First-principles data

With QSGW with the vertex, we obtain for orthorhombic YF₃ (No. 62) a bandgap Eg (QSGW + vertex) of 13.70 eV and a vertex-corrected QSGW direct band gap of 13.70 eV.
With QSGW with the vertex, we obtain for wurtzite MgSe a bandgap Eg (QSGW + vertex) of 4.64 eV and a vertex-corrected QSGW direct band gap of 4.64 eV. As measured, MgSe (zincblende, F-43m) has a band gap of 4.0 eV.
Calculations on Cd₃BeS₄ (No. 121) with QSGW with the vertex yield a bandgap Eg (QSGW + vertex) of 3.28 eV and a vertex-corrected QSGW direct band gap of 3.28 eV.
Calculations on BaZrN2 (P4/nmm) with QSGW with the vertex yield a bandgap Eg (QSGW + vertex) of 2.56 eV and a vertex-corrected QSGW direct band gap of 2.63 eV. In the lab, BaZrN2 (P4/nmm) shows a band gap of 1.97 eV (polycrystal, optical absorption edge) and a smallest direct gap of 1.99 eV (298 K, diffuse reflectance).
Calculations on HgZnSeS (No. 160) with QSGW with the vertex yield a bandgap Eg (QSGW + vertex) of 1.10 eV and a vertex-corrected QSGW direct band gap of 1.10 eV.
With QSGW with the vertex, we obtain for Ca₂Ta₂O₇ (No. 12) a bandgap Eg (QSGW + vertex) of 8.15 eV and a vertex-corrected QSGW direct band gap of 8.32 eV.
Calculations on Ag2BeSnTe4 (I-42m) with QSGW with the vertex yield a bandgap Eg (QSGW + vertex) of 0.51 eV and a vertex-corrected QSGW direct band gap of 0.51 eV.
Calculations on Cu₂ZnGeTeSe₃ (No. 8) with QSGW with the vertex yield a bandgap Eg (QSGW + vertex) of 0.77 eV and a vertex-corrected QSGW direct band gap of 0.77 eV.
Calculations on Ba2In2O5 (Ima2) with QSGW with the vertex yield a bandgap Eg (QSGW + vertex) of 3.66 eV and a vertex-corrected QSGW direct band gap of 3.66 eV. In the lab, it shows an optical gap of 2.94 eV (at an unstated temperature, by diffuse reflectance spectroscopy, on a polycrystal).
Calculations on SiSe (No. 36) with QSGW with the vertex yield a bandgap Eg (QSGW + vertex) of 1.45 eV and a vertex-corrected QSGW direct band gap of 1.52 eV.
Calculations on Cs2AgBiCl6 double perovskite (Fm-3m) with QSGW with the vertex yield a bandgap Eg (QSGW + vertex) of 3.86 eV and a vertex-corrected QSGW direct band gap of 4.97 eV. In experiments on Cs2AgBiCl6 (Fm-3m), the band gap is 2.5 eV (single crystal, diffuse reflectance).
With QSGW with the vertex, we obtain for In₂TiO₅ (No. 62) a bandgap Eg (QSGW + vertex) of 4.97 eV and a vertex-corrected QSGW direct band gap of 5.00 eV.
With QSGW with the vertex, we obtain for Li₂Ti₄O₉ (No. 165) a bandgap Eg (QSGW + vertex) of 5.62 eV and a vertex-corrected QSGW direct band gap of 5.74 eV.
Calculations on AlSiP (No. 160) with QSGW with the vertex yield a bandgap Eg (QSGW + vertex) of 1.97 eV and a vertex-corrected QSGW direct band gap of 2.78 eV.